{"compound": "Ta2Ni3Ge", "space_group": "No. 194", "method": "PBE", "volume [Å³/atom]": 13.4}
{"compound": "ordered Ga0.75Al0.25N", "space_group": "No. 156", "system": "+3% biaxial strain in the (0001) plane, other dimensions held", "method": "GW (G0W0@PBE)", "theoretical band gap [eV]": 3.06, "experimental value": "Ga0.75Al0.25N (alloy, P63mc): band gap = 3.95 eV (film, 106 nm, 300 K, spectroscopic ellipsometry)"}
{"compound": "Ta2TiVC4", "space_group": "No. 12", "system": "-2.4% uniaxial strain along [010]", "method": "PET-OMAD-S (machine-learned potential)", "volume [Å³/atom]": 10.0}
{"compound": "WMoS2Se2", "space_group": "P-6m2", "method": "LDA", "electron effective mass [m_e]": 0.63}
{"compound": "MnFeNi2", "space_group": "No. 119", "system": "-0.75% uniaxial strain along [100]", "method": "MEAM (force field)", "remark": "not the ground state", "energy relative to the unstrained cell [meV/atom]": 0.210, "uniaxial stress, positive in tension [GPa]": -0.753}
{"compound": "GaAlP2", "space_group": "P3m1", "method": "MS2", "electron effective mass [m_e]": 0.36}
{"compound": "Ga5AlN6", "space_group": "No. 8", "method": "SevenNet-l3i5 (machine-learned potential)", "shear modulus (Hill average) [GPa]": 93.24, "Young's modulus (Hill average) [GPa]": 237.8}
{"compound": "InBC", "space_group": "No. 194", "method": "SCAN", "density of states within about 0.2 eV of the Fermi level [states/eV per atom]": 0.224}
{"compound": "MgCd2ZnTe4", "space_group": "No. 8", "system": "-1% uniaxial strain along [001]", "method": "PBE", "longest distance from Zn to its first shell of neighbours [Å]": 2.734, "mean transverse strain [%]": 0.321}
{"compound": "YN (yttrium nitride)", "space_group": "No. 194", "method": "r2SCAN", "shear modulus (Hill average) [GPa]": 55.28, "Young's modulus (Hill average) [GPa]": 146.2, "Poisson's ratio (Hill average)": 0.323}
{"compound": "Y3BiO4Se2", "space_group": "Amm2", "method": "r²SCAN+rVV10", "theoretical band gap [eV]": 2.18}
{"compound": "CuZnSSe", "space_group": "No. 156", "method": "SevenNet-l3i5 (machine-learned potential)", "volume [Å³/atom]": 20.4}
{"compound": "KMoIn2F6", "space_group": "Fm-3m", "method": "LDA", "remark": "doubtful: the gap is so narrow that the bands may be crossed or inverted", "theoretical band gap [eV]": 0.03}
{"compound": "KNa2Cl3", "space_group": "No. 71", "method": "r2SCAN", "volume [Å³/atom]": 25.2}
{"compound": "Ca2In", "space_group": "Pnma", "system": "-2% biaxial strain in the (001) plane", "method": "PBE+D3(BJ)", "density of states within about 0.4 eV of the Fermi level [states/eV per atom]": 0.774}
{"compound": "ordered Mg0.75Zn0.25O", "space_group": "No. 221", "method": "PBE", "formation energy [eV/atom]": -2.33}